Ru2Si (space group P-62m, hexagonal) was studied in BEEF-vdW, where its volume equals 13.7 Å³ per atom.
Within r²SCAN, Ta2O5 (space group Cmmm, orthorhombic) (+0.8% biaxial strain parallel to (010)) is found to have a volume of 13.9 Å³ per atom. In the lab, unstrained Ta2O5 (Pmmm) shows a volume of 12.73 Å³/atom (diffraction).
PtSeSO8 (space group Cm) (+1.6% biaxial strain in the (010) plane) was studied in PET-OMat-S+D3(BJ) (machine-learned potential), where its volume equals 14.1 Å³ per atom.
SrBiBS4 (space group C2/m) (-2.4% biaxial strain in the (100) plane) was studied in PBEsol, where its volume equals 21.5 Å³ per atom.
Sn3SiO8 (space group Cmmm, orthorhombic) was studied in r²SCAN, where its volume equals 10.9 Å³ per atom.
Within HSE06, Ru (space group Cmcm, orthorhombic) is found to have a volume of 13.2 Å³ per atom. Measurements on Ru (P63/mmc) find a volume of 13.55 Å³/atom (diffraction).
Within HSE06+D3(BJ), SiGeS4 (space group I4_1/a, tetragonal) is found to have a volume of 20.7 Å³ per atom.
CsTl2NbSe4 (space group I-42m, tetragonal) was studied in vdW-DF-cx, where its volume equals 33.3 Å³ per atom.
TiRh2Pd (space group P4/mmm, tetragonal) was studied in PET-OMAD-S (machine-learned potential), where its volume equals 13.9 Å³ per atom.
stannite Cu2CdGeSe4 was studied in OFR2, where its volume equals 22.7 Å³ per atom.
Sn2Se2S (space group Pm, monoclinic) was studied in r2SCAN+rVV10, where its volume equals 25.1 Å³ per atom.
NiAgCu3 (space group Imm2, orthorhombic) was studied in EAM (force field), where its volume equals 13.2 Å³ per atom.